rev-vdW-DF2 predicts that Ti2Se3Te [P3m1] has a lattice constant a of 3.538 Å and a lattice constant c of 12.86 Å.
PBE+D3(BJ) gives Cd2Zr2P3Cl3 [No. 12] a lattice constant a of 17.81 Å, a lattice constant b of 3.749 Å, a lattice constant c of 6.763 Å, a density of 4.484 g/cm³, a mean distance to the nearest neighbour of 2.576 Å and a β of the conventional cell of 95.77 °.
PBEsol predicts that PbSO3 [P21/m] has a lattice constant a of 4.480 Å, a lattice constant b of 5.323 Å, a lattice constant c of 6.309 Å, a density of 6.590 g/cm³, a mean distance to the nearest neighbour of 1.750 Å and a β of the conventional cell of 105.8 °. In experiments on it, a = 4.542, b = 5.333, c = 6.413 Å (single crystal, X-ray diffraction, on the paper's own axes) and the density is 6.37 g/cm³ (scotlandite).
PBEsol predicts that Ga2S2Se [No. 9] has a lattice constant a of 11.31 Å, a lattice constant b of 6.561 Å, a lattice constant c of 7.048 Å, a density of 4.173 g/cm³, a mean distance to the nearest neighbour of 2.337 Å and a β of the conventional cell of 120.7 °.
PBE gives SnSiGe2 [No. 25] a lattice constant a of 4.154 Å, a lattice constant b of 4.204 Å and a lattice constant c of 5.928 Å.
r2SCAN gives AgTlTe (silver thallium telluride) [No. 62] a lattice constant a of 8.795 Å, a lattice constant b of 4.914 Å and a lattice constant c of 7.914 Å. When AgTlTe (Pnma) is measured, a = 8.754, b = 4.854, c = 7.75 Å (diffraction, on the paper's own axes).
PBEsol gives the point defect Nb_Ta (12-fold site) in Ta3W4Mo intermetallic [No. 25] (8.33% Nb doping) a lattice constant a of 5.111 Å, a lattice constant b of 5.128 Å, a lattice constant c of 5.073 Å, a mean distance from the doped site to its 12 nearest neighbours of 2.858 Å and a change in volume per atom of -0.017 %.
r2SCAN+D3(BJ) gives the point defect Hf_Ti in ZrTiSe3Te [No. 6] (sublattice concentration 1/4) a lattice constant a of 6.338 Å, a lattice constant b of 3.726 Å, a lattice constant c of 6.496 Å, a mean distance from the doped site to its 6 nearest neighbours of 2.692 Å and a change in volume per atom of 1.902 %.
r2SCAN gives the point defect P_N (site 1 of 3) in Ti8CN7 [No. 65] (7.14% P doping) a lattice constant a of 6.089 Å, a lattice constant b of 12.16 Å, a lattice constant c of 4.305 Å, a mean distance from the doped site to its 6 nearest neighbours of 2.303 Å and a change in volume per atom of 3.793 %.
LDA predicts that TaTiP2 [P4/mmm] has a lattice constant a of 3.494 Å, a lattice constant c of 4.939 Å, a density of 8.006 g/cm³, a mean distance to the nearest neighbour of 2.470 Å and a mean distance from P to its 6 nearest neighbours of 2.470 Å.
PBE gives the point defect N_O (5-fold site) in BaBe3O4 (barium beryllium oxide) [No. 190] (sublattice concentration 1/32) a lattice constant a of 4.683 Å, a lattice constant c of 9.306 Å, a mean distance from the doped site to its 2 nearest neighbours of 1.724 Å and a change in volume per atom of 0.373 %.
PBE+D3(BJ) predicts that the point defect Br_S in 2H-TaS2 (sublattice concentration 1/16) has a lattice constant a of 3.307 Å, a lattice constant c of 12.15 Å, a mean distance from the doped site to its 3 nearest neighbours of 2.685 Å and a change in volume per atom of 1.389 %.
PBE+D3(BJ) predicts that the point defect Mo_W (site 2 of 2) in TaNbW2S8 (tantalum niobium tungsten sulfide) [No. 25] (sublattice concentration 1/4) has a lattice constant a of 3.230 Å, a lattice constant b of 11.95 Å, a lattice constant c of 5.605 Å, a mean distance from the doped site to its 6 nearest neighbours of 2.416 Å and a change in volume per atom of -0.092 %.
PBEsol gives O substituting for N (next to 2 Al and 4 Sc) in AlSc4N5 [I4/m] (1 in 15) a lattice constant a of 6.916 Å, a lattice constant c of 4.437 Å, a mean distance from the doped site to its 6 nearest neighbours of 2.253 Å and a change in volume per atom of -0.329 %.
PBE predicts that the point defect P_S (6-fold site) in AgScS2 (silver scandium sulfide) [No. 160] (sublattice concentration 1/14) has a lattice constant a of 3.772 Å, a lattice constant c of 20.62 Å, a mean distance from the doped site to its 6 nearest neighbours of 2.552 Å and a change in volume per atom of 0.253 %.
PBE gives Ag a lattice constant a of 4.146 Å, a density of 10.05 g/cm³, a mean distance to the nearest neighbour of 2.932 Å and a mean distance from Ag to its 12 nearest neighbours of 2.932 Å. In the lab, it shows a = 4.09 Å (fcc, 300 K, derived from recommended density) and a density of 10.5 g/cm³ (bulk).
PBE gives an atomically thin sheet of As2Te3 a lattice constant a of 4.039 Å, a lattice constant b of 10.20 Å and a height between the outermost atoms of 6.090 Å.
r2SCAN gives the point defect S_P (site 3 of 3) in In3P2As [No. 25] (sublattice concentration 1/8) a lattice constant a of 4.232 Å, a lattice constant b of 12.80 Å, a lattice constant c of 5.979 Å, a mean distance from the doped site to its 4 nearest neighbours of 2.650 Å and a change in volume per atom of 1.431 %.
PBEsol gives the point defect In_Se in MgSe2O5 [No. 60] (sublattice concentration 1/8) a lattice constant a of 7.211 Å, a lattice constant b of 10.49 Å, a lattice constant c of 5.881 Å, a mean distance from the doped site to its 3 nearest neighbours of 2.052 Å and a change in volume per atom of 4.146 %.
r2SCAN gives Ta4InTe4Se4 [No. 216] a lattice constant a of 11.12 Å, a density of 8.033 g/cm³, a mean distance to the nearest neighbour of 2.609 Å and a shortest distance between two atoms of 2.550 Å.
PBE gives Y2O2Te [No. 139] a lattice constant a of 3.937 Å, a lattice constant c of 12.51 Å, a density of 5.777 g/cm³, a mean distance to the nearest neighbour of 2.489 Å and a mean distance from Te to its 22 nearest neighbours of 3.699 Å.
PBEsol gives MgZnO2 (magnesium zinc oxide) [No. 8] a lattice constant a of 11.71 Å, a lattice constant b of 3.270 Å, a lattice constant c of 5.613 Å, a density of 4.262 g/cm³, a mean distance to the nearest neighbour of 1.968 Å and a β of the conventional cell of 118.1 °.
PBE gives HfSnO4 [Pmn21] a lattice constant a of 3.230 Å, a lattice constant b of 9.696 Å and a lattice constant c of 4.852 Å.
PBEsol predicts that the point defect Cd_Sc in ScInN2 (scandium indium nitride) [No. 166] (sublattice concentration 1/7) has a lattice constant a of 3.258 Å, a lattice constant c of 15.72 Å, a mean distance from the doped site to its 6 nearest neighbours of 2.362 Å and a change in volume per atom of 1.320 %.